PBEsol run on Zr2PdIrCu2In2 (P-4m2) finished: V/N = 16.7 A^3/atom
r²SCAN run on Mg-Mn-Ru-Al compound Mg4Mn3RuAl4 (Immm) (remark: doubtful) finished: V/N = 19.4 A^3/atom
EAM (force field) run on Ta-Au compound Ta3Au (Cmmm) (remark: doubtful: it relaxed to a cell whose proportions differ from the given one's by over 8%) finished: V/N = 18.2 A^3/atom; vs experiment: Ta3Au (Pm-3n): volume 17.78 Å³/atom (diffraction)
SG4 run on Rh-Pt-In compound Rh2PtIn (I4/mmm) finished: V/N = 15.2 A^3/atom
r²SCAN run on Nb-Au compound Nb3Au2 (I4/mmm), ε_[100] = -1.5%, uniaxial finished: V/N = 17.6 A^3/atom; vs experiment: unstrained Nb3Au2 (I4/mmm): volume 17.34 Å³/atom (diffraction)
r²SCAN run on Cr5MoSi2 (chromium molybdenum silicide) (P-4m2) finished: V/N = 11.9 A^3/atom
LDA run on Na2Li2SnO4 (sodium lithium tin oxide) (C2/m), ε_[100] = -1.5%, uniaxial finished: V/N = 11.4 A^3/atom
PBEsol run on CaPd2Zn2 (I4/mmm) finished: V/N = 18.3 A^3/atom